Simulation summary

r²SCAN+rVV10 predicts that KAlP2O7 (P21/c) has a volume of 12 Å³/atom. Experimentally, it has a volume of 12.34 Å³/atom (diffraction).